vdW-DF-C09 predicts that the neutral F interstitial in GeSiO₄ in C222₁ (24-atom supercell, elemental reference states) (remark: doubtful: it includes the strain energy of another functional's geometry) has a formation energy of 0.00 eV.
DFT-PBE predicts that VCr2Ta3C6 in P3 has a density of states within about 0.4 eV of the Fermi level of 0.482 states/eV per atom and an energy of mixing from VTaC2 and CrTaC2 in the P-6 structure of -15.14 meV/atom.
DFT-PBEsol gives Sb at the Ti position in ZrTiO₄ in C2/m (1 of 6 replaced) a lattice constant a of 10.92 Å, a lattice constant b of 3.906 Å, a lattice constant c of 7.820 Å, a mean distance from the doped site to its 6 nearest neighbours of 2.010 Å and a change in volume per atom of 1.734 %.
DFT-PBE predicts that the (111) surface of Cs2SnI6 in Fm-3m (20.9 Å film) has an electron affinity of 5.29 eV.
LDA+SOC gives a sheet of GeSb₂Se₂Te₂ in R3m (1-layer slab) (remark: doubtful: it includes the strain energy of another functional's geometry) a formation energy of -0.11 eV per atom.
DFT-PBE predicts that neutral antisite Al on the Cu sublattice in CoCuAl₄ in P4/mmm (24-atom supercell, elemental reference states) (remark: doubtful: it includes the strain energy of another functional's geometry) has a formation energy of 1.11 eV.
HSE06@PBE predicts that a neutral native O interstitial in α-Ga₂O₃ (simulation box of 40 atoms) has a calculated widest gap near the Fermi level of 3.894 eV and a calculated gap between filled and empty levels of 3.894 eV. Measurements on undoped Ga2O3 (α, corundum, R-3c) find a band gap of 5.1 eV.
rev-vdW-DF2 gives Zn₂Al₅ in C2/m a density of states within about 0.2 eV of the Fermi level of 0.379 states/eV per atom.
DFT (LDA) gives CdZrNi2In in Cmmm (remark: doubtful: it includes the strain energy of another functional's geometry) a formation energy of -0.23 eV per atom.
PET-OMat-S (machine-learned potential) gives the (0001) surface of LiAg2 in P-3m1 (6.9 Å film) a surface energy of 0.53 J/m².
DFT-r2SCAN gives CrNi3 in P-6m2 a magnetic moment of 0.45 μB per atom.
PET-OMat-S (machine-learned potential) gives the (110) zinc-blende AlN surface (6.2 Å slab) a surface energy of 2.26 J/m².
HSE06@PBE gives the (100) face of stishovite (SiO₂) in P4₂/mnm (12.7 Å slab) a calculated smallest direct gap of 6.523 eV. As measured, bulk SiO2 (P42/mnm) has an optical gap of 8.75 eV (single crystal, 290 K, optical absorption threshold).
SCAN predicts that Y₂Sc₄AlGaN₈ in P1 (remark: doubtful: it includes the strain energy of another functional's geometry) has a formation energy of -1.71 eV per atom.
WC gives the (111) Al surface (14.0 Å slab) a work function of 4.07 eV. Experimentally, the (111) surface of Al (Fm-3m) has a work function of 4.24 eV ((111) face, clean surface).
PBE+D3(BJ) predicts that Sb at the Sn position in ZrSnS₂Se₂ in P3m1 (1 of 4 replaced) has a substitution energy of 1.01 eV.
PBE+D3(BJ) predicts that Sb substituting for Sn (site 1 of 3) in TiSn3S3Se5 in P3m1 (1 in 9) has a lattice constant a of 3.707 Å, a lattice constant c of 23.62 Å, a mean distance from the doped site to its 6 nearest neighbours of 2.692 Å and a change in volume per atom of 0.301 %.
DFT-PBE predicts that the (110) HgMgS₂ surface in P4/mmm (10.7 Å slab) has a work function of 4.87 eV.
DFT-PBEsol predicts that the (110) CsCl-type SiRu surface (4.1 Å slab) has a work function of 4.91 eV.
DFT-r2SCAN gives the (001) Pd surface in Fd-3m (6.6 Å slab) a surface energy of 1.61 J/m². In experiments on Pd (fcc, Fm-3m), the mean surface energy is 2.1 J/m².
DFT (LDA) predicts that SnGe₃I₈ in R-3m has a bulk modulus of 19 GPa.
WC predicts that Zn₅Se₂Te₃ in R3m has a calculated smallest direct gap of 0.569 eV.
DFT-PBEsol gives the (0001) hexagonal VSi₂ surface (8.4 Å slab) a mean distance to the nearest neighbour of 2.465 Å, a distance between the film's outermost nuclei of 6.426 Å and a shortest distance between two atoms of 2.422 Å.
DFT-r2SCAN gives Zn at the In position in a sheet of InGaSe₂ (1 of 9 replaced) a largest spin moment on one atom of 0.097 μB.
PBE+rVV10L predicts that a sheet of PbSeO₃ in P2₁/m (1-layer slab) has an electron affinity of 2.42 eV.
DFT-PBE gives NiAs-type PtSb in P6₃/mmc a volume of 21.4 Å³ per atom. Experimentally, PtSb (P63/mmc) has a volume of 20.20 Å³/atom (diffraction).
PBE+D3(BJ) predicts that a neutral Sn vacancy defect (next to 6 I) in Sn₂BrI₃ in P3m1 (simulation box of 24 atoms) has a mean outward shift of the defect site's first shell of neighbours of -0.100 Å and a largest shift of a host atom of 0.166 Å.
EAM (force field) gives TaNiAl₂ in I-4m2 (remark: doubtful: it relaxed to a cell whose proportions differ from the given one's by over 8%) an elastic constant C11 of 112.4 GPa, an elastic constant C12 of 144.9 GPa, an elastic constant C13 of 128.5 GPa, an elastic constant C33 of 157.6 GPa and an elastic constant C44 of 64.26 GPa.
DFT-PBEsol predicts that the (001) surface of galena (PbS) in Fm-3m (17.7 Å film) has a mean distance to the nearest neighbour of 2.767 Å, a distance between the film's outermost nuclei of 14.63 Å and a shortest distance between two atoms of 2.735 Å.
PBE0@PBE predicts that the (100) surface of HfZrO4 in Pmmn (5.3 Å film) has a calculated band gap of 4.98 eV.
DFT-PBE predicts that the (11-20) surface of RuMo in R-3m (8.3 Å film) has a surface energy of 2.46 J/m².
DFT-PBEsol predicts that Al₅PAs₄ in R3m has a lattice constant a of 3.990 Å and a lattice constant c of 48.87 Å.